Pb5Al3F19 phase V: calculated and measured properties

Volume
- calculated, r²SCAN: 13.73 Å³/atom
- expt.: 13.38 Å³/atom (160 K, diffraction)